Simulation summary

Calculations on Cd<sub>2</sub>TeS (P-4m2) with r²SCAN+rVV10 yield a volume of 29.5 Å³/atom.

With r²SCAN, we obtain for Ti3C2N (P-3m1) a volume of 9.9 Å³/atom.

With r²SCAN+rVV10, we obtain for inverse spinel MgGa<sub>2</sub>O<sub>4</sub> (Imma) a volume of 10.0 Å³/atom.

With r²SCAN, we obtain for SrIr<sub>3</sub>Ga<sub>2</sub> (P6/mmm) a volume of 17.7 Å³/atom.

With r²SCAN, we obtain for La<sub>5</sub>AlSi<sub>2</sub>O<sub>13</sub> (P2<sub>1</sub>/m) a volume of 14.2 Å³/atom.

Calculations on BaBi<sub>2</sub>O<sub>6</sub> (P-31m) with HSE yield a volume of 17.3 Å³/atom.

In the lab, HfSiTe (P4/nmm) shows a volume of 21.84 Å³/atom (diffraction). Calculations on HfSiTe (P4/nmm) with vdW-DF-cx yield a volume of 21.2 Å³/atom.

With r²SCAN, we obtain for Ho3O2Se (P-3m1) a volume of 16.6 Å³/atom.

With r²SCAN, we obtain for Sr<sub>3</sub>CaO<sub>4</sub> (Pm-3m) a volume of 16.4 Å³/atom.

With r²SCAN, we obtain for LiAg<sub>2</sub>In<sub>4</sub> (P4/mmm) a volume of 21.6 Å³/atom.

Calculations on LaPd<sub>6</sub>Cu<sub>6</sub> (Immm) with r²SCAN yield a volume of 14.6 Å³/atom.

Calculations on Ba<sub>2</sub>PdGa<sub>7</sub> (P-4m2) with r²SCAN yield a volume of 22.1 Å³/atom.